First-principles data

At the r2SCAN level, niobium replacing tantalum (Nb_Ta) in NiPt2Ta in No. 59 (substituted fraction x = 1/8) shows a cell length a of 4.442 Å, a b of 5.430 Å, a unit-cell parameter c of 4.803 Å, an avg. dopant–NN distance (12 neighbors) of 2.736 Å and a relative variation of the volume per atom of 0.046 %.
At the HSE06 level, YScO3 (yttrium orthoscandate) in No. 148 shows a cell length a of 5.530 Å, a unit-cell parameter c of 14.70 Å, a mass per unit volume of 4.653 g/cm³, a mean nearest-neighbor separation of 2.111 Å and a separation of the closest pair of atoms of 2.087 Å. Measurements on YScO3 (perovskite, Pnma) find a density of 4.931 g/cm³ (from unit-cell volume).
According to r2SCAN, germanium replacing gallium (Ge_Ga) in GaCu4Y5 in No. 123 (substituted fraction x = 1/4) has a cell length a of 3.479 Å, a unit-cell parameter c of 17.48 Å, an avg. dopant–NN distance (8 neighbors) of 3.062 Å and a relative variation of the volume per atom of -0.071 %.
According to r2SCAN, Te substituting for S (6-fold site) in SrCuInS3 in Cmcm (1 in 18) has a cell length a of 3.910 Å, a b of 12.87 Å, a unit-cell parameter c of 10.22 Å, an avg. dopant–NN distance (2 neighbors) of 2.587 Å and a relative variation of the volume per atom of 2.837 %.
At the r2SCAN+D3(BJ) level, Ta2CSeTe in No. 156 shows a cell length a of 3.364 Å, a unit-cell parameter c of 9.336 Å, a mass per unit volume of 10.53 g/cm³, a mean nearest-neighbor separation of 2.430 Å and an average layer spacing d_avg of 9.336 Å.
According to r2SCAN, AuPd2 in No. 139 has a cell length a of 2.807 Å and a unit-cell parameter c of 12.01 Å.
According to PBEsol, Cu3Ba2Se2O2 in No. 139 has a cell length a of 4.024 Å, a unit-cell parameter c of 19.78 Å, a mass per unit volume of 6.795 g/cm³, a mean nearest-neighbor separation of 2.360 Å and a separation of the closest pair of atoms of 2.012 Å. When it is measured, a = 4.088, c = 19.689 Å (powder neutron diffraction).
According to r2SCAN, Hg substituting for Cd in double perovskite Ba2CdWO6 in Fm-3m (1 in 4) has a cell length a of 8.388 Å, an avg. dopant–NN distance (6 neighbors) of 2.290 Å and a relative variation of the volume per atom of 0.898 %.
According to r2SCAN, Hf4BC3 in Pm-3m has a cell length a of 4.675 Å.
At the r2SCAN level, tantalum replacing niobium (Ta_Nb) in Co7Nb in No. 225 (substituted fraction x = 1/4) shows a cell length a of 7.168 Å, an avg. dopant–NN distance (12 neighbors) of 2.534 Å and a relative variation of the volume per atom of -0.058 %.
According to r2SCAN, Ga substituting for Al in TiW2AlC2 in P63/mmc (1 in 8) has a cell length a of 2.983 Å, a unit-cell parameter c of 18.84 Å, an avg. dopant–NN distance (12 neighbors) of 2.880 Å and a relative variation of the volume per atom of -0.055 %.
At the r2SCAN+D3(BJ) level, ordered SnS1.5Se0.25Te0.25 in No. 156 shows a cell length a of 3.729 Å and a unit-cell parameter c of 24.34 Å.
According to PBEsol, bismuth replacing tellurium (Bi_Te) (site 1 of 2) in Ge6S3SeTe2 in No. 1 (substituted fraction x = 1/4) has a cell length a of 3.903 Å, a b of 7.575 Å, a unit-cell parameter c of 10.06 Å, an avg. dopant–NN distance (6 neighbors) of 2.961 Å and a relative variation of the volume per atom of 0.517 %.
According to r2SCAN, arsenic replacing germanium (As_Ge) (next to 2 Ge and 2 Sn) in SnGe4C in No. 119 (substituted fraction x = 1/20) has a cell length a of 3.861 Å, a unit-cell parameter c of 16.66 Å, an avg. dopant–NN distance (4 neighbors) of 2.532 Å and a relative variation of the volume per atom of 0.396 %.
At the r2SCAN level, silver replacing palladium (Ag_Pd) (5-fold site) in InPd3La2Si4 in No. 115 (substituted fraction x = 1/12) shows a cell length a of 4.299 Å, a unit-cell parameter c of 10.44 Å, an avg. dopant–NN distance (5 neighbors) of 2.554 Å and a relative variation of the volume per atom of 0.668 %.
At the r2SCAN+rVV10 level, rhenium replacing molybdenum (Re_Mo) in Mo2WZrS8 in No. 187 (substituted fraction x = 1/6) shows a cell length a of 3.268 Å, a unit-cell parameter c of 24.69 Å, an avg. dopant–NN distance (6 neighbors) of 2.394 Å and a relative variation of the volume per atom of -0.267 %.